Calculated properties

Q: What does BEEF-vdW give for CGa2Ti6 in P4/mmm, tetragonal?
A: The mean atomic volume is 15 Å3/atom.

Task: estimate the PET-MAD-S 1.6+D3(BJ) (machine-learned potential) result for ZrTiSnS6 in R3.
Answer: B0 37 GPa

Task: estimate the DFT (PBEsol) result for Bi2PbSr in P4/mmm, tetragonal.
Answer: lowest Γ-point phonon frequency excluding acoustic modes (imaginary reported as negative) 42.05 cm^-1

Task: estimate the r2SCAN+rVV10 result for Nb2Pt2Se5Te3 in P3m1, trigonal.
Answer: heat of formation -0.6 eV per atom

Task: estimate the hybrid DFT (HSE06) result for Br6CsV in F-43m, cubic.
Answer: computed Eg 1.5 eV

Task: estimate the OFR2 result for AgCu2Ru in P2/m, monoclinic ((001)-plane biaxial strain: +2.4%).
Answer: mean atomic volume 14 Å3/atom

Q: What does PET-OMat-S (machine-learned potential) give for AcCoO6Ru in P312, trigonal ((10-10)-plane biaxial strain: -3%)?
A: The total energy per atom referenced to zero strain is 13.51 meV/atom and the ⟨σ∥⟩ (tension positive) is -5.341 GPa.

Task: estimate the hybrid DFT (HSE06) result for Au2K2SnTe4 in C222, orthorhombic.
Answer: 589 nm reflectivity 25.21 %, n at 589 nm 2.946, extinction coefficient k at 589 nm 0.429, n at 193 nm 1.740 and extinction coefficient k at 193 nm 1.859

Task: estimate the DFT (PBEsol) result for Na2TeO4 in Cmcm.
Answer: mean atomic volume 16 Å3/atom
Measurements on Na2TeO4 (Pbcn) find a volume of 13.22 Å³/atom (diffraction).

Q: What does WC give for CCuNS in P63mc, hexagonal (-2.4% uniaxial strain parallel to [1-100]) (remark: doubtful)?
A: The σ (uniaxial, tension positive) is -1.067 GPa.

Q: What does hybrid DFT (HSE06) give for Zn2GeO4 in R-3 (-3% uniaxial strain along [0001])?
A: The lattice parameter a is 14.43 Å, the c-axis length is 9.265 Å, the density is 4.783 g/cm3, the average nearest-neighbor distance is 1.802 Å, the distance from zinc to the closest atom in its first coordination shell is 1.935 Å and the longest Zn–X distance (X = first-shell neighbor) is 1.980 Å.
As measured, unstrained Zn2GeO4 (R-3) has a = 14.19, c = 9.46 Å. As measured, unstrained Zn2GeO4 (hexagonal, R-3) has a density of 4.82 g/cm³.

Task: estimate the DFT (PBEsol) result for Ge4HfMn3Zr in Fmm2, orthorhombic.
Answer: magnetic moment per atom 0.5 Bohr magnetons per atom

Q: What does DFT (r2SCAN) give for CoCu3Ti4 in Pmm2, orthorhombic?
A: The heat of formation is -0.1 eV per atom.

Task: estimate the MACE-MPA-0 (machine-learned potential) result for Mo2C in Pbcn.
Answer: mean atomic volume 12 Å3/atom

Q: What does hybrid DFT (HSE06) give for BrCl5Cs2Ru in I4mm, tetragonal (-1.5% uniaxial strain parallel to [100])?
A: The magnetic moment per atom is 0.2 Bohr magnetons per atom.

Q: What does MACE-MPA-0 (machine-learned potential) give for Nb12MoW3 in I4/mmm?
A: The mean atomic volume is 18 Å3/atom.

Q: What does DFT (r2SCAN) give for Ag2BaGaSe4 in I-42m, tetragonal?
A: The mean atomic volume is 26 Å3/atom.

Task: estimate the vdW-DF-cx result for F6MgMnRb2 in Fm-3m, cubic (FM ordering).
Answer: computed Eg 2.9 eV

Task: estimate the r2SCAN+rVV10 result for TiSn4S10 in P-3m1.
Answer: harmonic average of the effective mass of holes over crystal directions 1.445 m_e

Q: What does TM give for GeRh2SiSr in I4mm, tetragonal?
A: The electronic density of states near the Fermi level (within about 0.2 eV) is 0.316 states/eV per atom.

Q: What does rev-vdW-DF2 give for SrMgBi4O8 in Cm?
A: The mean atomic volume is 17 Å3/atom.

Task: estimate the DFT (r2SCAN) result for LiBa4Bi3O12 in Im-3m (+2% uniaxial strain along [111]).
Answer: mean atomic volume 16 Å3/atom

Q: What does PET-OMAD-S (machine-learned potential) give for ordered Ta3W0.5Mo0.5 in I4/mmm, tetragonal?
A: The Voigt–Reuss–Hill shear modulus is 45.91 GPa, the E_Hill is 127.7 GPa, the C11 is 256.0 GPa, the C12 is 178.3 GPa, the C13 is 158.2 GPa and the C33 is 257.7 GPa.

Task: estimate the DFT (PBEsol) result for Sr3VN3 in Cmcm.
Answer: mean atomic volume 18 Å3/atom

Task: estimate the r2SCAN+rVV10 result for PtS8SnTi2 in P3m1, trigonal.
Answer: mean atomic volume 20 Å3/atom

Task: estimate the hybrid DFT (HSE06) result for Cd5Se7Zn2 in R3m, rhombohedral ((0001)-plane biaxial strain: +1.5%).
Answer: computed minimum direct band gap 1.551 eV, total energy per atom referenced to zero strain 3.015 meV/atom and ⟨σ∥⟩ (tension positive) 1.338 GPa

Q: What does DFT (PBEsol) give for GeNiSn2Sr in I4mm, tetragonal?
A: The heat of formation is -0.5 eV per atom.

Q: What does DFT (PBEsol) give for BaIO6Tl in P312, trigonal?
A: The B0 is 77 GPa.

Task: estimate the rSCAN result for AgBi2ClS3 in P21/m, monoclinic (+2% biaxial (001) strain at constant perpendicular cell length).
Answer: CBM effective mass 0.32 m_e

Q: What does DFT (r2SCAN) give for rhombohedral AlLaO3 in R-3c, rhombohedral (under +3% shear between [0001] and [11-20])?
A: The average nearest-neighbor distance is 2.017 Å, the distance from lanthanum to the closest atom in its first coordination shell is 2.501 Å and the longest La–X distance (X = first-shell neighbor) is 2.919 Å.

Q: What does DFT (r2SCAN) give for BiCu3InNi in P3m1, trigonal?
A: The electronic density of states near the Fermi level (within about 0.2 eV) is 0.402 states/eV per atom.

Task: estimate the r2SCAN+D3(BJ) result for C12H14N4O6Hg in P-1 (on the lattice of C12H14N4O6Zn).
Answer: computed minimum direct band gap 2.559 eV